DFT results

When lithium hydrogen sulfide (space group Ama2) (same cell size and shape as LiHSe) is calculated with hybrid DFT (HSE06), the calculated energy band gap is 4.59 eV. When In2Te (space group C2/m) (-4.5% biaxial strain parallel to (001)) is calculated with DFT (LDA), the calculated energy band gap is 0.00 eV. When ScIn3BN5 (space group R3m) is calculated with DSH, the calculated energy band gap is 1.34 eV. We ran TASK on CuAuRb2Se2 (space group C2/m) (+2% [001] uniaxial strain) and found that its calculated energy band gap is 2.40 eV. When AlHf2Si2 (space group Immm) (-1.6% biaxial strain parallel to (010)) is calculated with HSE03, the calculated energy band gap is 0.00 eV. When La2AuSi (space group Pmmm) is calculated with hybrid DFT (HSE06), the calculated energy band gap is 0.00 eV. When Cs2N3Br (space group P4/mbm) is calculated with DFT (LDA), the calculated energy band gap is 3.75 eV. When AuPtCa2 (space group Amm2) is calculated with DFT (LDA), the calculated energy band gap is 0.00 eV. When Na4Fr4Te3Se (space group I4mm) (+2% [110] uniaxial strain) is calculated with hybrid DFT (HSE06), the calculated energy band gap is 2.38 eV. When barium plumbate (space group C2/m) is calculated with hybrid DFT (HSE06), the calculated energy band gap is 2.23 eV. When CsK2Cl3 (space group P-3m1) is calculated with DFT (r2SCAN), the calculated energy band gap is 5.58 eV. When MgCa3O4 (space group Cmmm) is calculated with BEEF-vdW, the calculated energy band gap is 4.08 eV. As measured, WP2 (Cmc21) has a band gap of 0 eV (a metal, no gap). When tungsten diphosphide (space group Immm) is calculated with HSEsol, the calculated energy band gap is 0.00 eV. We ran HSE06+D3 on Ti2ZrSe3H3I3 (space group Cm) and found that its calculated energy band gap is 1.64 eV. When Hf3Si4C7 (space group R3m) (same cell size and shape as Ti3Si4C7) is calculated with hybrid DFT (HSE06), the calculated energy band gap is 1.41 eV. We ran vdW-DF-cx on Zn5HgMg2Se8 (space group P3m1) (+1.5% [11-20] uniaxial strain) and found that its calculated energy band gap is 0.66 eV.